Compound	Symmetry	System	Functional	Result	measured
eta-Mn3N2	I4/mmm, No. 139	-1.5% biaxial strain parallel to (001)	TM	DOS within ~0.4 eV of EF 0.483 states/eV per atom; maximum atom-resolved spin moment 3.268 Bohr magnetons	unstrained Mn3N2 (I4/mmm): ordered moment 3.4 μB (for Mn, 11 K, neutron powder diffraction)
InSe4Ta	P2/c, No. 13	uniaxial [100] strain of +1%	rev-vdW-DF2	DOS within ~0.4 eV of EF 0.216 states/eV per atom	-
BPd2	I4/mcm, No. 140	-	MS-B86bl	DOS within ~0.4 eV of EF 0.376 states/eV per atom	-
Ir4La4NiPd	C2/m, No. 12	-	DFT-r2SCAN	DOS within ~0.4 eV of EF 0.578 states/eV per atom; highest Γ-point phonon frequency of the simulation cell 247.3 cm-1; excess enthalpy over a mechanical mixture of Immm La2Ir2Ni and Immm La2Ir2Pd -0.425 meV/atom	-
Ag2InSm	I4/mmm, No. 139	-	HISS	DOS within ~0.4 eV of EF 0.349 states/eV per atom; maximum atom-resolved spin moment 5.118 Bohr magnetons	-
Fe4GaZn	P-1, No. 2	-	HSEsol	DOS within ~0.4 eV of EF 0.368 states/eV per atom; spin polarization near the Fermi level -38.06 %; maximum atom-resolved spin moment 2.837 Bohr magnetons	-
AgPd2Sn	P4/mmm, No. 123	-	WC	DOS within ~0.4 eV of EF 0.446 states/eV per atom	-
Sc4PAsBi2	P2/m	-	DFT-HSE06	DOS within ~0.4 eV of EF 0.173 states/eV per atom; shear modulus (VRH average) 46.96 GPa; E_VRH 117.8 GPa; highest Γ-point phonon frequency of the simulation cell 280.2 cm-1; Poisson's ratio νH in the Hill approximation 0.254; polycrystalline longitudinal sound velocity 4.732 km/s	-
AsGa2In2Sb3	P4mm, No. 99	-	DFT-HSE06	DOS within ~0.4 eV of EF 0.307 states/eV per atom	-
Ca2CdSi2Zn	C2/m, No. 12	-	SG4	DOS within ~0.4 eV of EF 0.228 states/eV per atom	-
Pt2Se8SnTi	P2/m, No. 10	-	rVV10	DOS within ~0.4 eV of EF 0.325 states/eV per atom; shear modulus (VRH average) 21.13 GPa; E_VRH 54.45 GPa; Poisson's ratio νH in the Hill approximation 0.289	-
Au8HfScZn2	P-1, No. 2	-	r2SCAN+SOC	DOS within ~0.4 eV of EF 0.328 states/eV per atom	-
Al2InN2P	Cm, No. 8	-	vdW-DF-cx	DOS within ~0.4 eV of EF 0.071 states/eV per atom	-
AlB2-type B2Mg	P6/mmm, No. 191	-	r2SCAN-L	DOS within ~0.4 eV of EF 0.223 states/eV per atom	-
Cu2AgNi3O6	C2/m	-	OFR2	DOS within ~0.4 eV of EF 0.331 states/eV per atom; spin polarization near the Fermi level 84.98 %; maximum atom-resolved spin moment 1.360 Bohr magnetons	-
GePd4	P2/m, No. 10	-	revTPSS	DOS within ~0.4 eV of EF 0.516 states/eV per atom	-